First-principles data

PBEsol run on monoclinic CuMnO2 finished: energy of formation = -1.19 eV/atom
rev-vdW-DF2 run on delta-TaN (space group Fm-3m) finished: energy of formation = -1.02 eV/atom; vs lab value: TaN (phase not stated): formation enthalpy = -58.2 kcal/mol (298 K)
B3LYP run on pyrite-type OsSe2 finished: energy of formation = -0.24 eV/atom; vs lab value: formation enthalpy = -120.1 kJ/mol (cubic, 298 K)
rev-vdW-DF2 run on Ruddlesden–Popper Sr3Ti2O7 (space group I4/mmm) finished: energy of formation = -3.32 eV/atom
r2SCANh run on tetragonal TlInSe2 (space group I4/mcm) finished: energy of formation = -0.71 eV/atom
AM05 run on GdAs (space group Fm-3m) finished: energy of formation = -1.53 eV/atom; vs lab value: formation enthalpy = -74.4 kcal/mol (NaCl structure)
PBE+D3 run on YbP (space group Fm-3m) finished: energy of formation = -1.27 eV/atom
BEEF-vdW run on cubic KTaO3 finished: energy of formation = -2.68 eV/atom; vs lab value: formation enthalpy = -1408 kJ/mol (perovskite, powder, calorimetry)
revTPSS run on NaV2O4 (space group C2/c) finished: energy of formation = -2.28 eV/atom
LDA run on Ba3Ta2Se9 (space group P21/c) finished: energy of formation = -1.30 eV/atom
r2SCANh run on Ir2S3 (space group Pbcn) finished: energy of formation = -0.57 eV/atom; vs lab value: formation enthalpy = -234 kJ/mol
r2SCAN0 run on FeB-type HfSi (space group Pnma) finished: energy of formation = -0.92 eV/atom; vs lab value: formation enthalpy = -142 kJ/mol (298 K)